How well do first-principles methods describe KNd(SO4)2 (P21/c)?

Volume
- calculated, r2SCAN: 13.71 Å³/atom
- measured: 13.61 Å³/atom (diffraction)